DFT results

According to DFT (r2SCAN), Li₂Ni₂Ge₂O₇ [Ama2] has a net spin moment of 0.0 Bohr magnetons per atom.
At the DFT (LDA) level, copper chromium disulfide (CuCrS₂) [R3m] ((0001) plane strained biaxially by -2%) shows a net spin moment of 0.7 Bohr magnetons per atom.
According to PBE+U, Ni₂TlF₆ [P4₂/mnm] has a net spin moment of 0.0 Bohr magnetons per atom.
At the r²SCAN+rVV10 level, WCr3O8 [Pm] shows a net spin moment of 0.6 Bohr magnetons per atom.
According to DFT-PBEsol, tetragonal rutile vanadium(IV) oxide (+2% uniaxial deformation along [001]) has a net spin moment of 0.3 Bohr magnetons per atom.
According to HSEsol, Fe2Se3O9 [P63/m] (+3% uniaxial strain along [0001]) (remark: not the ground state) has a net spin moment of 0.7 Bohr magnetons per atom.
According to DFT-PBE, MnFeP2O6 [Cm] has a net spin moment of 0.9 Bohr magnetons per atom.
At the DFT-PBEsol level, cubic BaFeO₃ [Pm3̄m] (ε_biax = +1% in the (001) plane, all other strains zero) shows a net spin moment of 0.7 Bohr magnetons per atom. As measured, unstrained BaFeO3 (cubic perovskite, Pm-3m) has a saturation moment per atom of 0.7 μB (powder, in a saturating field, magnetisation).